Computed values

Task: estimate the PBE result for LiInTe2 [P3m1] (+0.75% isotropic strain within the (0001) plane).
Answer: calculated energy band gap 0.0 eV
As measured, unstrained LiInTe2 (tetragonal, I-42d) has a band gap of 1.5 eV (direct).

Q: What does PBE give for TiMo3N4 [P-6m2] (+0.75% isotropic strain within the (0001) plane)?
A: The electronic DOS in a window of about ±0.2 eV centered on the Fermi energy is 0.474 states/eV per atom, the E(ε) − E(0) is 2.097 meV/atom and the mean in-plane stress (negative in compression) is 4.569 GPa.

Q: What does MACE-MPA-0 (machine-learned potential) give for Tl2PdCl4 [P4/mmm]?
A: The E_f is -0.9 eV per atom.

Q: What does PBEsol give for CaTiO3 [P4mm] (remark: doubtful)?
A: The V/N is 12 Å³/atom.
When CaTiO3 (Pnma) is measured, the volume is 11.17 Å³/atom (298 K, diffraction).

Task: estimate the PBE result for ordered Si0.5Ge0.25Sn0.25 [P-4m2] (+2.4% (001) biaxial strain, out-of-plane dimension fixed).
Answer: softest optical mode frequency at q = 0 (negative if unstable) 84.98 cm⁻¹

Q: What does PBE give for ordered Ge0.25Si0.75 [P-4m2] (+2% isotropic strain within the (100) plane) (remark: without LO-TO splitting)?
A: The top zone-centre optical mode is 467 cm⁻¹.
In the lab, Ge0.25Si0.75 (diamond-type random alloy, Fd-3m) shows a highest zone-centre phonon of 502 cm⁻¹ (film, 300 K, Raman scattering).

Task: estimate the PBE result for an atomically thin sheet of VGe2As (biaxially strained in plane by +1%).
Answer: electronic DOS in a window of about ±0.2 eV centered on the Fermi energy 0.461 states/eV per atom, E(ε) − E(0) 0.938 meV/atom and average in-plane stress σ2D (+ tensile, − compressive) 0.509 N/m

Q: What does PBEsol give for CsCl-type RhMg [Pm-3m]?
A: The electronic DOS in a window of about ±0.2 eV centered on the Fermi energy is 0.636 states/eV per atom.

Task: estimate the PBE+U result for SrHoMn4O7 [Cmc2_1].
Answer: E_f -2.5 eV per atom

Task: estimate the r2SCAN result for TaMoS3Te [P3m1].
Answer: electronic DOS in a window of about ±0.2 eV centered on the Fermi energy 0.454 states/eV per atom

Q: What does HSE06 give for TiCu3O4 [P2/m]?
A: The magnetization M is 0.1 μB/atom.

Q: What does r2SCAN give for Pb2ZnTe3 [I4/mmm] (at 1 GPa)?
A: The V/N is 31 Å³/atom.

Q: What does PET-OMat-S (machine-learned potential) give for zinc-blende PbS (remark: doubtful: the cell is unstable against strain in DFT)?
A: The elastic constant C11 is 37.87 GPa, the elastic constant C12 is 35.81 GPa and the elastic constant C44 is -3.41 GPa.

Q: What does PBE give for wurtzite InSb [P63mc] (remark: without LO-TO splitting)?
A: The top zone-centre optical mode is 166 cm⁻¹.
In experiments on InSb (zinc blende, F-43m), the highest zone-centre phonon is 180 cm⁻¹ (Raman spectroscopy).

Task: estimate the PET-OMAD-S (machine-learned potential) result for ordered Ga0.5Al0.5As [P3m1] (remark: without LO-TO splitting).
Answer: top zone-centre optical mode 348 cm⁻¹

Q: What does PBEsol give for Pb2BiTaO6 [I4/m]?
A: The directionally averaged hole effective mass (harmonic mean) is 0.466 m_0.

Task: estimate the PBE result for TiAl [P-6m2] (+1.6% isotropic strain within the (11-20) plane).
Answer: perpendicular strain ε⊥ along the (11-20) normal -1.944 %

Q: What does LDA give for WReSe4 [P-6m2] (remark: doubtful: it includes the strain energy of another functional's geometry)?
A: The E_f is -0.3 eV per atom.

Task: estimate the r2SCAN result for Ni3Cu3Sn2 [Pm] (remark: doubtful: it includes the strain energy of another functional's geometry).
Answer: E_f -0.1 eV per atom

Q: What does GLLB-SC give for ordered Sn0.25Ge0.75Se0.5S0.5 [Pm]?
A: The electron effective mass m* is 0.25 m_0.

Task: estimate the PBE result for Fe2Co2Ni [C2/m] (at 10 GPa).
Answer: unit-cell parameter a 8.155 angstrom, b-axis length 2.455 angstrom, c 6.063 angstrom, density 8.909 g/cm^3, mean NN distance 2.434 angstrom and shortest Ni nearest-neighbour distance 2.448 angstrom

Task: estimate the PET-MAD-S 1.6 (machine-learned potential) result for In5GaSb3As3 [Cm].
Answer: softest optical mode frequency at q = 0 (negative if unstable) 36.93 cm⁻¹

Q: What does PBE give for MoCTe [Cmc2_1] (remark: doubtful: it includes the strain energy of another functional's geometry)?
A: The E_f is 0.5 eV per atom.

Q: What does PBE give for Y3Ni13B2 [P6/mmm] (at 4.5 GPa)?
A: The magnetization M is 0.0 μB/atom.
When Y3Ni13B2 (phase not stated) at ambient pressure is measured, the saturation moment per atom is 0.0139 μB (5 K, in 5 T, weak ferromagnetism).

Q: What does LDA give for TiSe2 [Pa-3] (at 2 GPa)?
A: The V/N is 19 Å³/atom.
As measured, TiSe2 (P-3m1) at ambient pressure has a volume of 21.80 Å³/atom (diffraction).

Task: estimate the rigid-ion Morse (force field) result for MgZnSiO4 [I2_12_12_1] (+0.5% strain applied along the [010] axis).
Answer: V/N 11 Å³/atom

Task: estimate the PET-MAD-S 1.6 (machine-learned potential) result for ordered Si0.5Ge0.5 [Ama2].
Answer: V/N 21 Å³/atom

Task: estimate the MACE-MPA-0+D3(BJ) (machine-learned potential) result for AlNbN2Br2 [Pm] (remark: doubtful: it relaxed to a cell whose proportions differ from the given one's by over 8%).
Answer: V/N 19 Å³/atom

Task: estimate the PBEsol result for a sheet of WTe2.
Answer: CBM depth below vacuum 3.5 eV

Q: What does PBE give for In3ScO6 [R3] (-3% isotropic strain within the (0001) plane) (remark: doubtful)?
A: The E(ε) − E(0) is 23.07 meV/atom.

Task: estimate the WC result for HfZrNbN3 [Imm2] (+2.25% isotropic strain within the (100) plane).
Answer: electronic DOS in a window of about ±0.2 eV centered on the Fermi energy 0.371 states/eV per atom

Task: estimate the PBEsol result for MgZnSSe [R3m].
Answer: density 4.639 g/cm^3, mean NN distance 2.585 angstrom, unit-cell parameter a 3.706 angstrom, c 18.12 angstrom and average distance from the Zn site to its 6 nearest neighbors 2.587 angstrom